{"formula": "Y-Pt-In compound YPt2In", "sg": "P21/m", "case": "(0 1 0) surface, film 10.9 angstroms in thickness", "xc": "r2SCAN meta-GGA", "work function Φ [eV]": 4.16}
{"formula": "Ag3Cu", "sg": "P63/mmc", "case": "(10-10) surface, 9.7 Å film", "xc": "WC", "density of electronic states g(E) within roughly 0.2 eV on either side of the Fermi level [states/eV per atom]": 0.264}
{"formula": "Ag-In compound AgIn5", "sg": "Cmmm", "case": "(0 1 0) surface, film 6.5 angstroms in thickness", "xc": "DFT-LDA", "density of electronic states g(E) within roughly 0.2 eV on either side of the Fermi level [states/eV per atom]": 0.620}
{"formula": "V-Au compound V5Au", "sg": "Cmmm", "case": "(1 0 0) surface, film 6.5 angstroms in thickness", "xc": "HISS", "density of electronic states g(E) within roughly 0.2 eV on either side of the Fermi level [states/eV per atom]": 0.732}
{"formula": "ordered MoSSe0.75Te0.25", "sg": "Cm", "case": "neutral vacant Se site (site 1 of 3), 24-atom supercell, elemental reference states", "xc": "rVV10", "formation energy [eV]": 2.66}
{"formula": "lithium chromium bromide LiCrBr4", "case": "neutral Cr antisite on the Li site in a sheet, supercell of 36 atoms", "xc": "HSE06 hybrid DFT", "remark": "doubtful", "VBM depth below vacuum [eV]": 6.54}
{"formula": "YbF3 (ytterbium trifluoride)", "case": "(010) film, around 10 angstroms thick, outermost fluorine swapped out for bromine", "xc": "DFT (PBEsol)", "remark": "doubtful", "work function Φ [eV]": 6.50}
{"formula": "hafnium niobium carbide HfNb2C3", "sg": "P-3m1", "case": "(10-10) surface, film 5.5 angstroms in thickness", "xc": "DFT-LDA", "work function Φ [eV]": 4.54}
{"formula": "niobium molybdenum selenide Nb2Mo3Se10", "sg": "Cm", "case": "sheet, 2-layer", "xc": "r2SCAN+D3(BJ)", "work function Φ [eV]": 5.47}
{"formula": "Sc-V-Ni compound Sc2VNi9", "sg": "P4/mmm", "case": "Nb atom occupying a vanadium lattice site, substituted fraction x = 1/4", "xc": "r2SCAN meta-GGA", "density of electronic states g(E) within roughly 0.4 eV on either side of the Fermi level [states/eV per atom]": 0.672}
{"formula": "ordered MnGaAl0.5In0.5", "sg": "Amm2", "xc": "DFT (PBEsol)", "lattice constant a [Å]": 4.207, "b lattice parameter [Å]": 5.355, "c [Å]": 8.820, "density ρ [g/cm³]": 6.538, "average nearest-neighbour interatomic distance [Å]": 2.517, "mean interatomic distance between aluminum and its 10 nearest neighbouring atoms [Å]": 2.752}
{"formula": "ordered Zn0.2Cd0.8S", "sg": "I-4", "xc": "PET-MAD-S 1.6 (machine-learned potential)", "incompressibility [GPa]": 63}
{"formula": "B1 uranium antimonide", "case": "neutral native Sb interstitial, antimony-rich, 32 atoms/cell", "xc": "DFT (PBEsol)", "formation energy [eV]": 2.63}
{"formula": "lanthanum yttrium antimonide La5Y3Sb8", "sg": "R-3m", "case": "Hf atom occupying an Y lattice site, substituted fraction x = 1/6", "xc": "r2SCAN meta-GGA", "lattice constant a [Å]": 9.053, "c [Å]": 22.14, "average distance from the dopant site to its 6 nearest neighbors [Å]": 3.018, "relative change in mean atomic volume [%]": -1.659}
{"formula": "Sc2S3", "case": "Bi substituting for S (3-fold site) in a sheet, 1 in 21", "xc": "HSEsol", "remark": "doubtful", "electron affinity (EA) [eV]": 5.20}
{"formula": "ordered Ta0.75Nb0.25P", "sg": "Pmm2", "xc": "HSE06 hybrid DFT", "density of electronic states g(E) within roughly 0.4 eV on either side of the Fermi level [states/eV per atom]": 0.118}
{"formula": "Mn-Ga compound MnGa", "sg": "R-3m", "case": "Cu atom occupying a Mn lattice site (site 1 of 3), substituted fraction x = 1/13", "xc": "HSE06 hybrid DFT", "density of electronic states g(E) within roughly 0.4 eV on either side of the Fermi level [states/eV per atom]": 0.360, "electron spin polarization in an energy window around EF [%]": -64.45, "total spin moment per cell [Bohr magnetons]": 39.78, "maximum site-projected spin moment [Bohr magnetons]": 3.636}
{"formula": "lanthanum palladium silicide LaPdSi", "sg": "P63/mmc", "case": "As atom occupying a Si lattice site, substituted fraction x = 1/8", "xc": "r2SCAN meta-GGA", "density of electronic states g(E) within roughly 0.4 eV on either side of the Fermi level [states/eV per atom]": 0.677}
{"formula": "Mn-Ru-Co-Ga compound MnRuCoGa", "sg": "F-43m", "case": "neutral Co antisite on the Mn site, supercell of 32 atoms", "xc": "r2SCAN+rVV10", "density of electronic states g(E) within roughly 0.4 eV on either side of the Fermi level [states/eV per atom]": 0.838, "electron spin polarization in an energy window around EF [%]": 41.92, "total spin moment per cell [Bohr magnetons]": 28.39, "maximum site-projected spin moment [Bohr magnetons]": 3.084}
{"formula": "Ba2TiS3Se", "sg": "Immm", "case": "(0 1 0) surface, film 9.8 angstroms in thickness", "xc": "DFT (PBEsol)", "specific surface energy [J/m2]": 0.40}
{"formula": "Ta2BSe2", "sg": "R-3m", "case": "sheet, thickness 1 layer", "xc": "r2SCAN+D3(BJ)", "formation enthalpy [eV per atom]": -0.84}
{"formula": "La-Sc-Pd-Ga compound LaScPd2Ga2", "sg": "P-3m1", "case": "(10-10) surface, film 7.7 angstroms in thickness", "xc": "DFT (PBEsol)", "work function Φ [eV]": 3.81}
{"formula": "Ni-Cu-Al compound Ni2CuAl3", "sg": "P4/mmm", "case": "(1 1 0) surface, film 4.1 angstroms in thickness", "xc": "SevenNet-l3i5 (machine-learned potential)", "specific surface energy [J/m2]": 1.38}
{"formula": "Ta2AgF12", "sg": "P-1", "xc": "r2SCAN+D3(BJ)", "lattice constant a [Å]": 5.044, "b lattice parameter [Å]": 5.468, "c [Å]": 8.871, "observed": "a = 9.044, b = 5.596, c = 5.198 Å (diffraction, on the paper's own axes)"}
{"formula": "orthorhombic tungsten diphosphide", "case": "Zr atom occupying a W lattice site, substituted fraction x = 1/12", "xc": "DFT (PBEsol)", "energy of substitution [eV]": -0.91}
{"formula": "Ca2RuSi2", "sg": "C2/m", "case": "(001) surface, 8.8 Å film", "xc": "HSE06 hybrid DFT", "work function Φ [eV]": 3.12}
{"formula": "RbLiCdS2", "sg": "C2/m", "case": "neutral S vacancy (5-fold site), 30-atom cell, from the pure elements", "xc": "r2SCAN meta-GGA", "formation energy [eV]": 3.23}
{"formula": "ZrSi2 (zirconium disilicide)", "sg": "C2/c", "case": "Co atom occupying a Si lattice site (next to 2 Si and 6 Zr), substituted fraction x = 1/20", "xc": "HISS", "density of electronic states g(E) within roughly 0.4 eV on either side of the Fermi level [states/eV per atom]": 0.172, "electron spin polarization in an energy window around EF [%]": 0.31, "total spin moment per cell [Bohr magnetons]": 1.919, "maximum site-projected spin moment [Bohr magnetons]": 1.871}
{"formula": "BaNiRuGe2", "sg": "I-4m2", "case": "neutral Ge-on-Ni antisite, 25-atom cell", "xc": "r2SCAN meta-GGA", "average outward displacement of the defect's nearest neighbors [Å]": 0.182, "maximum host-atom displacement [Å]": 0.183}
{"formula": "Mg-Y-Cu compound Mg11YCu", "sg": "C2/m", "case": "Li atom occupying a Mg lattice site (next to 1 Cu, 9 Mg and 2 Y), 4.55% Li-doped", "xc": "r2SCAN meta-GGA", "density of electronic states g(E) within roughly 0.4 eV on either side of the Fermi level [states/eV per atom]": 0.423}
{"formula": "tantalum niobium carbide TaNb5C3", "sg": "R3", "xc": "mTASK", "density of electronic states g(E) within roughly 0.4 eV on either side of the Fermi level [states/eV per atom]": 0.312}
{"formula": "Rh5NiIn6", "sg": "P2/m", "case": "(001) surface, 13.7 Å film", "xc": "HSEsol", "remark": "doubtful: it includes the strain energy of another functional's geometry", "specific surface energy [J/m2]": 1.38}